Calculated properties

crystal, symmetry, system, theory, remark, volume [Å³/atom], experimental value
ordered Sn0.25Ge0.75, No. 156, -, SevenNet-l3i5 (machine-learned potential), -, 26.5, -
TiC, P63mc, -, DFT (PBE), -, 11.9, TiC (Fm-3m): volume 10.13 Å³/atom (diffraction)
AgCuS, Cmcm, at 10 GPa, PET-OMat-S (machine-learned potential), -, 15.1, AgCuS (Cmcm) at ambient pressure: volume 18.00 Å³/atom (diffraction)
Sr10As5ClBr4, R-3m, -, PET-OMat-S (machine-learned potential), -, 33.6, -
ordered AlP0.8As0.2, No. 8, -, AM05, -, 21.2, -
NaSr3VO6, R-3c, -, PBE+U, -, 14.1, -
NaBiTe2, I41/amd, -, r2SCAN meta-GGA, -, 32.5, -
Pt5InAs, No. 123, +1% (100) biaxial strain, MACE-MPA-0 (machine-learned potential), -, 16.8, -
TaIrO4, Pmmm, -, DFT (PBEsol), -, 11.2, -
Ca2ScNbO6, No. 123, -, DFT (PBEsol), -, 12.7, -
WTi2VO8, No. 35, -, DFT-LDA, doubtful, 10.2, -
tetragonal perovskite barium titanate, -, uniaxially strained by -1% along [100], MACE-MPA-0 (machine-learned potential), -, 13.4, "unstrained BaTiO3 (P4mm): volume 12.81 Å³/atom (298 K, diffraction)"
Ta2NbWRu4, No. 99, at 2 gigapascals, PET-MAD-S 1.6 (machine-learned potential), -, 15.4, -
TaMoSe4, No. 10, -, rev-vdW-DF2, -, 21.0, -
TiNiSi4, No. 22, at 10 gigapascals, DFT (PBEsol), -, 12.3, -
delta-vanadium nitride, -, -, DFT (PBE), -, 8.7, "volume 8.82 Å³/atom (293 K, diffraction)"